Simulation summary

orthorhombic Fe5Ge (No. 65) by PBEsol (remark: doubtful: it relaxed to a cell whose proportions differ from the given one's by over 8%) → net moment 1.49 μB per atom
rhombohedral Nb5Cr2 (No. 166) by PET-OMat-S (machine-learned potential) → elastic constant C44 49.69 GPa, Poisson's ratio (Hill average) 0.434, longitudinal speed of sound in a polycrystal 5.119 km/s, transverse speed of sound in a polycrystal 1.750 km/s, elastic Debye temperature 233.1 K
tetragonal Sn3Pb5O8 (No. 107) by HSE06 (remark: doubtful: it includes the strain energy of another functional's geometry) → energy of formation -1.17 eV per atom
Cu5Sn (Cmmm) by LDA (VWN) → computed band gap 0.00 eV [observed: Cu5Sn (phase not stated): band gap 0 eV (metallic, no gap)]
tetragonal Cu2ZnPbS4 (No. 121) by mBEEF (remark: doubtful: it includes the strain energy of another functional's geometry) → energy of formation -0.40 eV per atom
CdZn4O5 (I4/mmm), -1% biaxial strain in the (001) plane by PBEsol → energy relative to the unstrained cell 1.531 meV/atom, mean in-plane stress, positive in tension -2.264 GPa
Y2Al3Si2 (C2/m), -1.2% biaxial strain in the (100) plane by r2SCAN → computed band gap 0.00 eV
tetragonal SeO2 (No. 135), pressure: 4.5 GPa by PET-OMat-S+D3(BJ) (machine-learned potential) → volume 13.3 Å³ per atom [observed: SeO2 (P42/mbc) at ambient pressure: volume 14.58 Å³/atom (139 K, diffraction)]
CrPd5P (P4/mmm) by PBEsol → density of states within about 0.2 eV of the Fermi level 0.746 states/eV per atom, spin polarisation near the Fermi level 79.13 %, largest spin moment on one atom 3.140 μB, magnetocrystalline anisotropy (positive for an easy axis) -0.010 meV/atom, magnetocrystalline anisotropy per volume (positive for an easy axis) -0.111 MJ/m³, orbital moment of the most magnetic element 0.007 μB
Hf5ZrAlAs2 (Amm2) by rev-vdW-DF2 → density of states within about 0.2 eV of the Fermi level 0.281 states/eV per atom
tetragonal Be2SnGeBi4 (No. 82) by PBEsol → energy of formation 0.24 eV per atom
cubic Ta7Ni (No. 229) by r2SCAN+rVV10 → density of states within about 0.2 eV of the Fermi level 1.037 states/eV per atom
tetragonal VAu4 (No. 87), parallel spins by vdW-DF2 → density of states within about 0.4 eV of the Fermi level 0.741 states/eV per atom, spin polarisation near the Fermi level 59.91 %, largest spin moment on one atom 1.570 μB [observed: VAu4 (I4/m): ordered moment 1 μB (for V, pulsed-field magnetization)]
orthorhombic B8P6SbAs (No. 38), under uniaxial strain of -2.4% in the [001] direction by GFN1-xTB (tight binding) → mean electron mass 0.50 electron masses
MgGa6Al (P4/mmm), at 10 GPa by MS2 → volume 15.6 Å³ per atom
Tl2TeS4 (C2/m) by PET-OMat-S+D3(BJ) (machine-learned potential) → shear modulus (Hill average) 10.00 GPa, Young's modulus (Hill average) 25.55 GPa, Poisson's ratio (Hill average) 0.278
hexagonal MoSe2 (No. 187) by r2SCAN+rVV10 → volume 21.3 Å³ per atom
tetragonal Y2NBi (No. 129) by rMS-RPBEl → density of states within about 0.2 eV of the Fermi level 0.087 states/eV per atom
tetragonal Mn2AgSnSe4 (No. 121) by MACE-MPA-0 (machine-learned potential) → volume 27.9 Å³ per atom
monoclinic Mg2Cd2HgTe5 (No. 8) by PET-MAD-S 1.6 (machine-learned potential) → bulk modulus 37 GPa
Fe4Sb5O13 (P-1) by MACE-MPA-0 (machine-learned potential) (remark: not the ground state; without LO-TO splitting) → top optical phonon 650 cm⁻¹
FeCo2PtNi4 (Pmmm) by EAM (force field) → volume 11.3 Å³ per atom
trigonal TlPtBiO6 (No. 149), (10-10) in-plane biaxial strain of +1.6% by r2SCAN → density of states within about 0.2 eV of the Fermi level 0.168 states/eV per atom, energy relative to the unstrained cell 3.675 meV/atom, mean in-plane stress, positive in tension 2.947 GPa
orthorhombic LaZrNO2 (No. 51) by LAK (remark: doubtful) → hole mass (harmonic mean over directions) 0.722 m_e
cubic Ba2CaSeO6 (No. 225) by MACE-MPA-0 (machine-learned potential) → volume 14.4 Å³ per atom
SC16 GaAs (Pa-3), +1.6% biaxial strain in the (001) plane by GAM → energy relative to the unstrained cell 3.284 meV/atom, mean in-plane stress, positive in tension 1.631 GPa
hexagonal Na2AgAuTe2 (No. 187) by MS0 → density of states within about 0.2 eV of the Fermi level 0.027 states/eV per atom
C16H8Br2P2O2 (P21/c) by r2SCAN+D3(BJ) (remark: doubtful: the cells may differ in a second way, such as a distortion that only some of them made, so their differences needn't come from the stated change) → hole mass (harmonic mean over directions) 0.682 m_e
tetragonal BaLaAlO4 (No. 107) by PET-OMat-S (machine-learned potential) → elastic constant C44 70.24 GPa, Poisson's ratio (Hill average) 0.273, longitudinal speed of sound in a polycrystal 5.989 km/s, transverse speed of sound in a polycrystal 3.348 km/s, elastic Debye temperature 461.3 K
tetragonal BaVCoP2 (No. 119) by r2SCAN (remark: doubtful) → energy of formation -0.93 eV per atom
monoclinic TeBr (No. 12) by HSE06@PBE → computed smallest direct gap 1.550 eV
orthorhombic NbCu2CoAl2 (No. 51), under uniaxial strain of -1% in the [010] direction by TM → density of states within about 0.4 eV of the Fermi level 0.564 states/eV per atom